First-principles data

| crystal | space group | case | method | remark | result | experiment |
|---|---|---|---|---|---|---|
| sinoite (disilicon dinitride oxide) | - | substitutional Sb impurity at the Si site, substitution level 1/12 | PBE0@PBE | - | calculated gap between filled and empty levels 2.330 eV; net spin moment of the cell 1 μB; largest spin moment on one atom 0.193 μB | - |
| HfZrGe2O8 | I-4m2 | Sb substituting for Ge (site 1 of 2), 1 in 6 | PBEsol | doubtful | substitution energy 3.62 eV | - |
| Pb3S2Se | No. 139 | substitutional Cl impurity at the S site, substitution level 1/10 | PBEsol | - | calculated widest gap near the Fermi level 0.223 eV; calculated gap between filled and empty levels 0.000 eV | - |
| LuScO3 (lutetium scandate) | No. 156 | (11-20) surface plane, 3.4 Å thick film | LDA | - | electron affinity 2.33 eV | - |
| Ta3Nb3HgSn | R3 | - | RPBE | - | density of states within about 0.4 eV of the Fermi level 1.175 states/eV per atom | - |
| δ-titanium nitride | - | - | PBEsol | - | density of states within about 0.2 eV of the Fermi level 0.420 states/eV per atom; mean Fermi velocity 7.111 10⁵ m/s | - |
| Rh3Al | P63/mmc | (0001) surface, 4.3 Å film | SevenNet-l3i5 (machine-learned potential) | - | surface energy 1.74 J/m2 | - |
| ZnCr2O4 (zinc chromite) | No. 227 | neutral vacancy on the Zn sublattice, 28-site supercell | PBE0 | not the ground state; doubtful: the step to a band edge, which was taken from another method's bands, may not hold here | calculated gap between filled and empty levels 0.000 eV | - |
| rutile TiO2 | P42/mnm | neutral Ti vacancy, 24-atom cell | PBEsol | - | net spin moment of the cell 3.986 μB | - |
| (0 1 0) CoPtSi2 surface | No. 26 | 17.7 Å thick film | PBE | doubtful: it includes the strain energy of another functional's geometry | surface energy 2.13 J/m2 | - |
| PdS2 (palladium disulfide) | No. 61 | neutral vacancy on the Pd sublattice, 24-site supercell | PBE | doubtful: the average over energy may be far from the value at the Fermi level itself, and can even change the other way | density of states within about 0.4 eV of the Fermi level 0.276 states/eV per atom | - |
| Ga2TeSe | No. 156 | free-standing 2D crystal, 2 layers thick | HSE06@PBE | - | calculated band gap 1.61 eV | GaTe0.5Se0.5 (alloy, monoclinic, C2/m): band gap = 1.8 eV (nanostructure, photoluminescence) |